Calculated properties

TiSi [Cmmm], -0.8% biaxial strain in the (010) plane
functional: PBEsol
longest Si bond length in the first coordination shell: 2.799 Å
perpendicular strain ε_⊥ along the (010) normal: 1.114 %

ZrAl₄C₄ [P-3m1]
functional: PBEsol
average DOS within approximately ±0.4 eV of the Fermi level: 0.124 states/eV per atom

Zr₃Ge₃Si₆N₁₆ [P1]
functional: PBEsol
volume: 12.4 Å3/atom

CuCs₂F₄ [I4/mmm]
functional: PBEsol
average DOS within approximately ±0.2 eV of the Fermi level: 0.146 states/eV per atom
spin polarization P close to the Fermi level: -96.92 %
largest atomic spin magnetic moment: 0.713 μB

cubic perovskite calcium stannate [Pm-3m]
functional: HSE06@PBE
calculated E_gap: 3.06 eV
expt.: CaSnO3 (Pnma): optical gap 4.44 eV (at an unstated temperature)

SnCdSi₂O₆ [C2/c], +2.4% (001) biaxial strain
functional: HSE06@PBE
calculated E_g (direct): 3.966 eV

BiSbS₃ [Immm]
functional: r²SCAN+D3(BJ)
volume: 24.6 Å3/atom

NbBiLi₂Se₆ [P4/m]
functional: PBEsol
volume: 25.3 Å3/atom

AuAg₃Mg₄ [Im-3m], -2.25% (001) biaxial strain
functional: PBEsol+SOC
average DOS within approximately ±0.2 eV of the Fermi level: 0.285 states/eV per atom

Al₁₀CuTa [R-3], under uniaxial strain of +1% in the [0001] direction
functional: EAM (force field)
remark: doubtful: it relaxed to a cell whose proportions differ from the given one's by over 8%
strain energy per atom: 0.435 meV atom⁻¹
uniaxial stress (+ tensile, − compressive): 0.848 GPa

HgBeS2 [P63mc]
functional: LDA
E_f: -0.55 eV per atom

PtZrGe [F-43m], at 2 GPa
functional: PBEsol
calculated E_gap: 1.27 eV

NbTaK₂O₆ [Fm-3m]
functional: r2SCAN
calculated E_g (direct): 2.148 eV

AsSbSeTe₂, 2D sheet
functional: TPSS
remark: doubtful: it includes the strain energy of another functional's geometry
E_f: -0.12 eV per atom

Pt₂SnSSe₅, 2D sheet, uniaxial strain of +1% in the sheet plane, transverse to the shortest primitive vector, no Poisson relaxation
functional: MACE-MPA-0 (machine-learned potential)
strain energy per atom: 0.849 meV atom⁻¹
uniaxial membrane stress (negative in compression): 0.675 N/m

GaIn₂Sb₃ [P3m1]
functional: r2SCAN
density ρ: 5.555 g/cm^3
average nearest-neighbor distance: 2.746 Å
a-axis length: 4.537 Å
cell length c: 11.14 Å
mean Sb-site bond distance (CN = 4): 2.782 Å

Mg2STe [P3m1], +2% biaxial strain in the (11-20) plane, other dimensions held
functional: PBEsol
remark: without LO-TO splitting
highest optical phonon frequency at Γ: 325 1/cm

Ir₂Ca₂O₅ [P4/mmm], constrained to the Sr₂Ir₂O₅ lattice
functional: PBEsol
average nearest-neighbor distance: 2.141 Å
mean Ca-site bond distance (CN = 10): 2.775 Å

Pt₂TaY [Amm2]
functional: SCAN
average DOS within approximately ±0.2 eV of the Fermi level: 0.479 states/eV per atom
average v_F: 4.115 10⁵ m/s

HgCuAgI₄ [P222], +1.6% (100) biaxial strain
functional: GFN1-xTB (tight binding)
lowest zone-center optical phonon frequency (negative if imaginary): 42.63 1/cm

tungsten [Im-3m]
functional: PBEsol
a-axis length: 3.155 Å
density ρ: 19.44 g/cm^3
average nearest-neighbor distance: 2.733 Å
expt.: a = 3.16 Å (powder, Debye-Scherrer X-ray diffraction), density 19.3 g/cm³ (bulk)

Ni₃RuSi₈ [Cmmm]
functional: PBEsol
average DOS within approximately ±0.4 eV of the Fermi level: 0.238 states/eV per atom

SnBi₂CaO₆ [R-3], +0.75% (0001) biaxial strain
functional: HSE06
calculated E_gap: 4.06 eV

Ti₂ScKO₆ [Amm2]
functional: r²SCAN+D3(BJ)
direction-averaged hole mass m_h (harmonic mean): 1.610 m_0

ordered W₀.₅Mo₀.₅O₃ [P2₁/m], uniaxial [010] strain of -2.4%, laterally clamped
functional: rev-vdW-DF2
electron effective mass: 0.55 m_0

rutile germanium dioxide [P4₂/mnm]
functional: PET-OMat-S (machine-learned potential)
remark: without LO-TO splitting
highest optical phonon frequency at Γ: 779 1/cm
expt.: highest zone-centre phonon 873 cm⁻¹ (rutile-type, 300 K, micro-Raman spectroscopy)

YInSe2Cl2, sheet
functional: PBE
remark: doubtful
conduction band minimum below the vacuum level: 4.12 eV

BTaO₄ [I4₁/amd]
functional: PBEsol
lowest zone-center optical phonon frequency (negative if imaginary): 151.8 1/cm
average ε_∞: 5.157
polarization-averaged long-wavelength refractive index: 2.271
signed birefringence (n_ε − n_ω): -0.004

BiSbTe₃ [R3m], at 1.5 GPa
functional: PBE+D3(BJ)
ΔV/V_0: -3.190 %

AlGaIn₂P₄ [R3m], at 1 GPa
functional: r²SCANh
calculated E_gap: 1.82 eV
expt.: Al0.25Ga0.25In0.5P (alloy, F-43m) at ambient pressure: band gap 2.25 eV (disordered alloy, at direct-indirect crossover composition)

Sb2WO6 [Aea2], +1% biaxial strain in the (010) plane
functional: PBEsol
remark: doubtful
electron effective mass: 1.55 m_0

cubic CsSnBr3 [Pm-3m], -1% uniaxial strain along [110]
functional: PET-OMat-S (machine-learned potential)
lowest zone-center optical phonon frequency (negative if imaginary): 13.44 1/cm